Calculated properties

Calculations on CuPt-ordered InP$_{0.5}$As$_{0.5}$ (uniaxial strain ∥ [0001]: -1%) with DFT (LDA) (remark: doubtful: so small a gap may close between the k-points) yield a theoretical VBM–CBM gap of 0.03 eV. Calculations on trigonal ordered Sn$_{0.2}$Si$_{0.8}$C [P3m1, No. 156] (-1.2% biaxial strain parallel to (0001)) with GFN1-xTB (tight binding) (remark: without LO-TO splitting) yield a maximum zone-center phonon frequency (no LO-TO splitting) of 877 1/cm. Calculations on tetragonal iron [I4/mmm, No. 139] with DFT-PBE yield an a-axis lattice constant of 2.429 Å, a c of 3.695 Å, a volumetric mass density of 8.510 g/cm^3 and an average nearest-neighbor distance ⟨d$_{NN}$⟩ of 2.429 Å. In experiments on Fe (α, bcc, Im-3m), the density is 7.87 g/cm³ (298 K). With DFT-PBEsol, we obtain for Pb2SnTi3O9 [P-3m1] a C$_{13}$ of 125.4 GPa, a C$_{33}$ of 320.4 GPa, a C$_{44}$ of 94.68 GPa, a VRH Poisson's ratio of 0.284, a longitudinal sound velocity v$_{l}$ (polycrystalline) of 6.484 km s⁻¹ and a v$_{t}$ (polycrystal) of 3.562 km s⁻¹. Calculations on orthorhombic dicalcium cuprate [Immm, No. 71] (+2.4% shear, axes [001] and [100]) with DFT (r2SCAN) yield a DOS within ~0.2 eV of E$_{F}$ of 0.115 states/eV per atom, an E$_{strain}$ of 1.113 meV atom⁻¹ and a stress in shear of 1.186 GPa. Calculations on orthorhombic Al$_{3}$As$_{2}$Sb [Imm2, No. 44] with B3LYP yield a theoretical direct band gap of 2.552 eV. With rigid-ion Morse (force field), we obtain for cubic tin dioxide [Fd$\bar{3}$m, No. 227] a cell volume per atom of 29.0 Å³/atom. In the lab, SnO2 (P42/mnm) shows a volume of 11.97 Å³/atom (diffraction). Calculations on cubic perovskite strontium titanate ((001) in-plane biaxial strain of +1.5%, no out-of-plane cell relaxation) with DFT-PBEsol yield an E$_{strain}$ of 6.681 meV atom⁻¹ and a ⟨σ$_{∥}$⟩ (tension positive) of 6.186 GPa.